{"compound": "MgZnSi2N4", "space_group": "P21", "system": "+1.6% uniaxial strain along [100], other dimensions held", "method": "PBE+D3", "computed lowest direct bandgap [eV]": 3.978}
{"compound": "germanium monosulfide", "system": "atomically thin sheet, +1.2% biaxial strain in its plane", "method": "PBE", "remark": "doubtful: it relaxed to a cell whose proportions differ from the given one's by over 8%", "computed lowest direct bandgap [eV]": 1.972}
{"compound": "SrCu2O2", "space_group": "I41/amd, tetragonal", "method": "PBEsol", "computed lowest direct bandgap [eV]": 1.693, "experiment": "band gap 3.3 eV (298 K)"}
{"compound": "ordered Sb2Se0.5Te2.5", "space_group": "P1, triclinic", "system": "+2% biaxial strain in the (100) plane", "method": "HSE06@PBE", "computed lowest direct bandgap [eV]": 0.439}
{"compound": "ScAl4BN6", "space_group": "P3m1, trigonal", "method": "WC", "computed lowest direct bandgap [eV]": 2.339}
{"compound": "CaMg2Sb2", "space_group": "P-3m1, trigonal", "method": "HSE06@PBE", "computed lowest direct bandgap [eV]": 2.074}
{"compound": "Zn4SSe2Te", "space_group": "P3m1, trigonal", "method": "PBEsol+D3(BJ)", "computed lowest direct bandgap [eV]": 0.442}
{"compound": "rutile germania", "system": "-3% uniaxial strain along [001]", "method": "PBE", "remark": "doubtful", "computed lowest direct bandgap [eV]": 1.733, "experiment": "unstrained GeO2 (rutile, P42/mnm): band gap 4.68 eV (10 K, optical absorption)"}
{"compound": "TiHfO4", "space_group": "Cmmm", "method": "revPBE", "computed lowest direct bandgap [eV]": 2.317}
{"compound": "In2GaAlN4", "space_group": "Cm, monoclinic", "system": "+2% uniaxial strain along [100]", "method": "HSE06@PBE", "computed lowest direct bandgap [eV]": 1.663}
{"compound": "MgTe3", "space_group": "P-421m, tetragonal", "system": "-1% biaxial strain in the (001) plane", "method": "HSE06@PBE", "computed lowest direct bandgap [eV]": 1.183}
{"compound": "Zr2HfTiO8", "space_group": "Immm, orthorhombic", "method": "PBEsol", "computed lowest direct bandgap [eV]": 2.624}
{"compound": "BaBiS2F", "space_group": "P4/nmm, tetragonal", "method": "r2SCAN+D4", "remark": "doubtful: the k-points may have missed a band edge, or a crossing of bands", "computed lowest direct bandgap [eV]": 1.156}
{"compound": "W2MoO9", "space_group": "Cmmm", "system": "+3.6% biaxial strain in the (001) plane", "method": "MS2", "computed lowest direct bandgap [eV]": 0.867}
{"compound": "HfSi3O8", "space_group": "Immm, orthorhombic", "system": "on the lattice of GeSi3O8", "method": "PBEsol", "computed lowest direct bandgap [eV]": 3.759}
{"compound": "calcium metavanadate", "space_group": "C2/m, monoclinic", "system": "at 3 GPa", "method": "r2SCAN", "computed lowest direct bandgap [eV]": 3.071}
{"compound": "Ga2AlN3", "space_group": "Immm, orthorhombic", "system": "+1% uniaxial strain along [001], other dimensions held", "method": "LDA", "computed lowest direct bandgap [eV]": 1.128, "experiment": "Ga2AlN3 (alloy, P63mc): band gap 4.09 eV (film, photoluminescence peak)"}
{"compound": "InGa3Te4", "space_group": "P3m1", "system": "+1% uniaxial strain along [1-100]", "method": "PBE0@PBE", "computed lowest direct bandgap [eV]": 1.370}
{"compound": "TiO2-II", "space_group": "Pbcn", "method": "HSE06", "computed lowest direct bandgap [eV]": 4.178, "experiment": "TiO2 (anatase, I41/amd): smallest direct gap 3.5 eV"}
{"compound": "ordered GaP0.5As0.5", "space_group": "Pmn21, orthorhombic", "method": "GW (G0W0@PBE)", "computed lowest direct bandgap [eV]": 1.836, "experiment": "GaP0.5As0.5 (alloy, F-43m): smallest direct gap 2.04 eV (polycrystal, 1e+17 carriers per cm³, 300 K, electroreflectance)"}
{"compound": "Sb2Se2Te", "system": "atomically thin sheet, +0.8% biaxial strain in its plane", "method": "HSE06@PBE", "computed lowest direct bandgap [eV]": 1.270}
{"compound": "rock-salt barium telluride", "space_group": "Fm-3m, cubic", "method": "HSE06@PBE", "computed lowest direct bandgap [eV]": 2.608}
{"compound": "Mg3Al2N4", "space_group": "C2/c, monoclinic", "system": "+1.2% uniaxial strain along [100]", "method": "r2SCAN0", "computed lowest direct bandgap [eV]": 5.242}
{"compound": "Ta3VO10", "space_group": "Pm, monoclinic", "method": "LDA+U", "computed lowest direct bandgap [eV]": 2.147}
{"compound": "InAl2As3", "space_group": "P3m1, trigonal", "system": "on the lattice of InAl2P3", "method": "HSE06@PBE", "computed lowest direct bandgap [eV]": 2.110}
{"compound": "In2Ga3Al3N8", "space_group": "Cm, monoclinic", "system": "+1.5% uniaxial strain along [001]", "method": "LDA", "computed lowest direct bandgap [eV]": 1.225}
{"compound": "bismuth(III) sulfide", "system": "atomically thin sheet", "method": "PBE0@PBE", "computed lowest direct bandgap [eV]": 2.670}
{"compound": "MgZnSn2O6", "space_group": "R3, rhombohedral", "system": "+2% biaxial strain in the (0001) plane", "method": "PBEsol", "computed lowest direct bandgap [eV]": 1.894}
{"compound": "Li2HfMoO6", "space_group": "R3", "method": "GW (G0W0@PBE)", "computed lowest direct bandgap [eV]": 3.996}
{"compound": "Pb2OS", "space_group": "P-4m2, tetragonal", "method": "r2SCANh", "computed lowest direct bandgap [eV]": 1.333}
{"compound": "HfPtS4", "space_group": "P2/m, monoclinic", "method": "GW (G0W0@LDA)", "remark": "doubtful: the step to a band edge, which was taken from another method's bands, may not hold here", "computed lowest direct bandgap [eV]": 1.512}
{"compound": "In2Ga2P3As", "space_group": "R3m, rhombohedral", "system": "+3% biaxial strain in the (0001) plane", "method": "GW (G0W0@PBE)", "computed lowest direct bandgap [eV]": 0.600}